Calculations on AgScInAl (Pmmm) with PET-OMAD-S (machine-learned potential) yield a Hill shear modulus of 40.57 GPa, a modulus of elasticity (Hill average) of 104.6 GPa, a Poisson's ratio (Voigt–Reuss–Hill average) of 0.289, a longitudinal sound velocity v_l (polycrystalline) of 4.594 km s⁻¹, a v_t (polycrystal) of 2.501 km s⁻¹ and a Debye temperature derived from elastic moduli of 312.0 K.

Calculations on TiOCl (Pmmn) (-0.75% uniaxial strain along [010]) with r2SCAN+D3(BJ) yield an average volume per atom of 16.0 Å³/atom. Experimentally, unstrained TiOCl (Pmmn) has a volume of 17.14 Å³/atom (diffraction).

With DFT-HSE06, we obtain for Bi5SeS4 (Immm) an average volume per atom of 25.3 Å³/atom.

Calculations on Zn2Hg2S3Te (Pmmm) with DFT-PBEsol yield an average volume per atom of 20.2 Å³/atom.

Calculations on CaFeNiSi2 (I-4m2) with DFT-r2SCAN (remark: doubtful: the average over energy may be far from the value at the Fermi level itself, and can even change the other way) yield a density of states within about 0.2 eV of the Fermi energy of 0.386 states/eV per atom.

With DFT-r2SCAN, we obtain for Y2NiPdSn (Imm2) an average volume per atom of 20.9 Å³/atom.

With DFT-PBEsol, we obtain for LiCd2AlSe4 (I-4) an elastic stiffness c13 of 37.39 GPa, an elastic stiffness c33 of 58.43 GPa, an elastic stiffness c44 of 21.44 GPa, a Poisson's ratio (Voigt–Reuss–Hill average) of 0.337, a longitudinal sound velocity v_l (polycrystalline) of 3.762 km s⁻¹ and a v_t (polycrystal) of 1.867 km s⁻¹.

With DFT-HSE06, we obtain for La5Cu4Al (P4/mmm) (remark: doubtful) a density of states within about 0.2 eV of the Fermi energy of 0.527 states/eV per atom.

Calculations on Nb5Mo3 (P4/mmm) (at 15 GPa) with DFT-r2SCAN yield a calculated band gap E_g of 0.00 eV.

Calculations on ZrAl6 (Fm-3m) with DFT-r2SCAN yield an E_f of -0.21 eV per atom.

Calculations on NiAl4 (I4/m) (+2.4% (001) biaxial strain, out-of-plane dimension fixed) with DFT-r2SCAN yield an average nearest-neighbor distance of 2.706 Å, a shortest bond length from Al to its first coordination sphere of 2.700 Å and a distance from Al to its farthest first-shell neighbor of 2.884 Å.

With DFT-r2SCAN, we obtain for ScNi5In2 (I4/mmm) an average volume per atom of 13.9 Å³/atom.